Simulation summary

We ran PET-OMat-S (machine-learned potential) on bismuth oxyselenide (Bi2O2Se) (I4/mmm, #139) (-1.5% uniaxial strain along [001]) (remark: without LO-TO splitting) and found that its top zone-centre optical mode is 412 cm⁻¹.

We ran PET-OMat-S (machine-learned potential) on NbVO5 (Cc, #9) (+1.5% uniaxial strain along [001]) and found that its atomic volume is 12 Å³/atom.

When ordered Zr0.5Ti0.5O2 (P21/m, #11) (at 5 GPa) is calculated with DFT-PBEsol, the calculated lowest direct bandgap is 3.027 eV. When Zr0.5Ti0.5O2 (alloy, Pbcn) at ambient pressure is measured, the band gap is 3.65 eV (diffuse reflectance at room temperature).

When SrYCoO4 (Cmmm, #65) (Amm2 order with 67% unlike pairs) is calculated with DFT (r2SCAN) (remark: doubtful: the run may have ended in a false, metastable or unconverged electronic or spin state), the total magnetic moment per atom is 0.3 μB/atom.

When B2 rhodium aluminide is calculated with DFT (r2SCAN), the average DOS within approximately ±0.2 eV of the Fermi level is 0.235 states/eV per atom, the ⟨vF⟩ is 6.135 10⁵ m/s, the unscreened plasma energy averaged over polarisation directions is 4.962 eV and the product of resistivity and electron mean free path, averaged over directions is 17.50 10⁻¹⁶ Ω m².

When InSc3Al2N6 (P3m1, #156) (on the lattice of InGa3Al2N6) is calculated with BLYP, the mh* (harmonic average over directions) is 0.890 mₑ.

When CoPdSi4 (P4/mmm, #123) is calculated with PET-OMat-S (machine-learned potential), the wavenumber of the lowest-lying optical phonon at the Brillouin zone centre (negative if imaginary) is 127.9 cm⁻¹.

When Ta2GaC MAX phase (P63/mmc) (+0.5% uniaxial strain along [0001]) is calculated with DFT-PBE, the mean transverse normal strain is -0.172 %.

We ran DFT (r2SCAN) on W8CoNiSi2 (P422, #89) and found that its average DOS within approximately ±0.4 eV of the Fermi level is 0.491 states/eV per atom.

When TaAlCo4 (F-43m) is calculated with DFT-PBE, the atomic volume is 12 Å³/atom.

When Ta2IrCo5 (Amm2) (-2.4% biaxial strain in the (010) plane) is calculated with DFT-PBEsol, the average DOS within approximately ±0.2 eV of the Fermi level is 0.911 states/eV per atom, the E_strain is 23.76 meV atom⁻¹ and the average of the two in-plane principal stresses (tension taken as positive) is -12.87 GPa.

When ordered Mg0.4Zn0.6O (R3m, #160) (-2% uniaxial strain along [0001]) is calculated with DFT-PBE, the calculated lowest direct bandgap is 1.374 eV. As measured, Mg0.4Zn0.6O (alloy, wurtzite, P63mc) has an optical gap of 4.35 eV (film, 298 K, direct-gap plot, excitonic edge, barrier layer, optical transmittance).

When lanthanum aluminum germanide (LaAlGe) (P-6m2, #187) (on the lattice of LaGaGe) is calculated with DFT-PBE (remark: doubtful), the average DOS within approximately ±0.2 eV of the Fermi level is 0.218 states/eV per atom.

We ran DFT-PBEsol on Be2Cd4Se3Te3 (P3m1, #156) and found that its mass per unit volume is 5.547 g cm⁻³, its mean NN distance is 2.506 Å, its cell parameter a is 4.210 Å, its lattice constant c is 21.21 Å and its ⟨dNN⟩ (Be site, 4-fold coordination) is 2.466 Å.

When CoNi3Si8 (Pm-3m, #221) (+0.5% biaxial strain in the (001) plane) is calculated with DFT (r2SCAN), the atomic volume is 13 Å³/atom.

We ran DFT-PBEsol on Nb2CN (P3m1) and found that its atomic volume is 13 Å³/atom.

When Ag5CuGaSn (Pmm2, #25) is calculated with revPBE, the ΔHf is 0.0 eV/atom.

We ran GW (G0W0 from PBE) on SnSi2 (I-4m2, #119) and found that its calculated lowest direct bandgap is 0.751 eV.

We ran DFT-PBE on a two-dimensional structure of WSeTe (remark: doubtful) and found that its IP is 4.6 eV.

When AlYLu2O6 (R32) is calculated with MACE-MPA-0 (machine-learned potential), the bulk modulus B is 126 GPa.

We ran RPBE on zinc phosphide (Zn3P2) (Ia-3, #206) (remark: doubtful: it includes the strain energy of another functional's geometry) and found that its ΔHf is -0.2 eV/atom. Experiment gives Zn3P2 (P42/nmc) a formation enthalpy of -0.34271 eV/atom (298 K).

We ran DFT-PBEsol on CrPO5 (P4/n, #85) (on the lattice of MoPO5) and found that its mean NN distance is 1.553 Å and its mean first-shell distance ⟨R⟩ for the Cr site is 1.561 Å.

We ran DFT-PBEsol on PbFe2OS2 (Pmmn, #59) and found that its average DOS within approximately ±0.4 eV of the Fermi level is 0.707 states/eV per atom, its spin polarisation of the electronic states near the Fermi level is 4.57 % and its highest spin moment of any atom is 2.365 μ_B.

We ran r2SCAN+D3(BJ) on ZrSnSSe3 (P3m1, #156) (+2.4% biaxial strain in the (0001) plane) and found that its me* is 0.46 mₑ.